formula  space group  case  functional  calculated smallest direct gap [eV]  observed
GST  Cm, No. 8  -  revTPSS  0.162  Ge2Sb2Te5 (alloy, P-3m1): optical gap = 0.5 eV (optical absorption edge)
GeSi$_{5}$N$_{8}$  I$\bar{4}$, No. 82  +1% biaxial strain in the (110) plane  GLLB-SC  5.725  -
BaHgO2  P3121  -  HSE06  3.905  -
Cd$_{2}$Y$_{2}$KCsN$_{4}$  I$\bar{4}$2m, No. 121  +1.6% biaxial strain in the (001) plane  HSE06@PBE  1.961  -
B$_{3}$PAs$_{2}$  Imm2, No. 44  +2.4% biaxial strain in the (100) plane  HSE06@PBE  2.415  -
Rb2KInF6  Fm-3m  (001) biaxial strain, ε = +1.2%  PBEsol  5.443  -
GeZnO2  P3m1  on the lattice of CdZnO2  HSE06  2.240  -
Cd$_{2}$AgCCl  P4/mmm, No. 123  -  B3LYP  2.034  -
LiKS$_{2}$  P3m1, No. 156  -  GW (G0W0@PBE)  3.128  -
HfCuNaN$_{2}$  P$\bar{4}$m2, No. 115  -  HSE06  2.103  -
lead sulfide  F$\bar{4}$3m, No. 216  -  HSE06  1.778  PbS (rocksalt, Fm-3m): smallest direct gap = 0.41 eV (300 K)
Rb$_{2}$SBr$_{3}$I$_{3}$  R3m, No. 160  -  LDA  0.759  -
In$_{2}$Ca$_{3}$As$_{4}$  Pnnm, No. 58  -1.5% biaxial strain in the (010) plane  PBEsol  0.226  -
Ga$_{3}$PAs$_{2}$  Cm, No. 8  +2.4% uniaxial strain along [001]  HSE06@PBE  1.143  -
K5Sr2Bi3  I4/mmm  -  PBE0  1.025  -
Hg$_{2}$BaSi$_{2}$S$_{7}$  Pc, No. 7  on the lattice of BaHg2Si2Se7  HSE06@PBE  2.827  -